Computed values

## trigonal Hf2S2SeTe (No. 156)
rev-vdW-DF2 results
calculated band gap Eg: 0.00 eV

## rhombohedral MgInAlO4 (No. 160)
DFT-LDA results
calculated lowest direct bandgap: 2.799 eV

## SnSi5 (Cmc21)
r2SCAN meta-GGA results
theoretical density: 3.025 g/cm^3
avg. NN distance rNN: 2.385 Å
lattice constant a: 3.950 Å
b: 11.05 Å
length of lattice vector c: 13.04 Å
average Sn-site bond length (4 nearest neighbors): 2.558 Å

## SnHfO3 (R3m), -4.5% biaxial strain in the (0001) plane
r2SCAN meta-GGA results
ε(0): 23.4

## CdZn4SSe4 (R3m)
GW (G0W0@PBE) results
calculated lowest direct bandgap: 1.778 eV

## orthorhombic Al5P4As (No. 44)
GGA-PBEsol results
compression modulus: 84 GPa

## orthorhombic Ba3SrO4 (No. 65)
MACE-MPA-0 (machine-learned potential) results
cell volume per atom: 20.8 Å³/atom

## tetragonal YRuSi (No. 129), fixed YNiSi cell
GGA-PBEsol results
resistivity ρ at 300 K: 31.5 micro-ohm cm

## tetragonal CsNa2CuO2 (No. 139)
GGA-PBEsol results
formation enthalpy: -1.11 eV atom⁻¹

## tetragonal Ga2Se2Te (No. 109), uniaxial strain ε = +1% along [001]
AM05 results
cell volume per atom: 29.2 Å³/atom
experiment: unstrained Ga2Se2Te (I41md): volume 28.26 Å³/atom (diffraction)

## monoclinic LuScAu2O6 (No. 10), +4.5% equibiaxial strain in (100)
GGA-PBEsol results
remark: doubtful: the gap is so narrow that the bands may be crossed or inverted
calculated lowest direct bandgap: 0.326 eV

## monoclinic KRb3Ge2As4 (No. 8)
PET-MAD-S 1.6 (machine-learned potential) results
shear modulus (VRH average): 10.08 GPa
VRH-averaged elastic modulus E: 26.02 GPa
maximum phonon frequency at Γ (simulation cell): 268.1 1/cm
enthalpy of mixing ΔH_mix from the Ibam end members Rb2GeAs2 and K2GeAs2: 2.184 meV per atom
Poisson's ratio νH in the Hill approximation: 0.290
polycrystalline P-wave velocity: 3.035 km s⁻¹